Computed values

Crystal & Space group & System & Theory & Result & experiment \\
\hline
rhombohedral Ba3InO3N & No. 160 & - & r2SCAN+rVV10 & volume 19.1 Å³ per atom & - \\
SrCaSn & Pnma & - & HSE06 hybrid DFT & computed band gap 0.67 eV & - \\
hexagonal TmCo3B2 & No. 191 & - & DFT (PBE) & energy of formation -0.53 eV per atom & - \\
orthorhombic copper disulfide & No. 58 & - & the RPA on formation and cohesion (on PBEsol's orbitals) & formation energy by the RPA -0.15 eV per atom; cohesive energy by the RPA 3.02 eV per atom & - \\
rhombohedral NaZn4As3 & No. 166 & - & r2SCAN+rVV10 & volume 19.8 Å³ per atom & volume = 20.61 Å³/atom (200 K, diffraction) \\
trigonal TlLu2AsSe2 & No. 164 & gap: HSE06, wavelength: 589, thickness: 500 & r2SCAN with independent particles and HSE06's gap, at 589 nm & refractive index at 589 nm, if that lies below the direct gap 3.59; birefringence at 589 nm, if that lies below the direct gap 0.029 & - \\
rhombohedral YAlH6 & No. 166 & - & HSE06 hybrid DFT & volume 8.4 Å³ per atom & - \\
tetragonal TaW2As & No. 129 & - & r2SCAN+rVV10 & computed band gap 0.00 eV & - \\
rhombohedral Ba2LaBiO6 & No. 148 & - & r2SCAN+rVV10 & net moment 0.00 μB per atom & - \\
hexagonal Be3ZrN3 & No. 187 & - & r2SCAN meta-GGA & net moment 0.00 μB per atom & - \\
trigonal Pb2Bi2Te4S & No. 164 & - & r2SCAN+rVV10 & energy of formation -0.40 eV per atom & - \\
monoclinic SrRhF7 & No. 12 & - & r2SCAN meta-GGA & energy of formation -2.43 eV per atom & - \\
Na2TiTaO5F & Pc & - & r2SCAN meta-GGA & volume 11.4 Å³ per atom & - \\
Ni3AsO6 & P2/m & - & r2SCAN+U & energy of formation -1.24 eV per atom & - \\
monoclinic TlLu(PO4)2 & No. 12 & compare: mixture & PBEsol against the same mixture & energy in PBEsol above the mixture of its competing phases 44 meV per atom & - \\
monoclinic MnV4O5 & No. 12 & - & r2SCAN+U & volume 10.2 Å³ per atom & - \\
orthorhombic Fe3RhB2 & No. 42 & - & r2SCAN meta-GGA & net moment 1.33 μB per atom & - \\
monoclinic PbYCl5 & No. 15 & - & r2SCAN+rVV10 & energy of formation -2.08 eV per atom & - \\
LaMnO3 & Pm-3m & - & r2SCAN meta-GGA & volume 11.8 Å³ per atom & LaMnO3 (Pnma): volume = 12.24 Å³/atom (diffraction) \\
orthorhombic Ca5Co3O8 & No. 22 & - & r2SCAN+U & energy of formation -2.46 eV per atom & - \\
Heusler Ru2MnSi & - & - & DFT (PBE) & volume 12.9 Å³ per atom & - \\
orthorhombic Rb2CuPtO4 & No. 65 & - & r2SCAN meta-GGA & volume 14.8 Å³ per atom & - \\
orthorhombic BiCuSeBr2 & No. 62 & - & HSE06+D3 & volume 24.1 Å³ per atom & - \\
orthorhombic cesium metaphosphate & No. 62 & - & HSE06 hybrid DFT & computed least direct gap 6.70 eV & - \\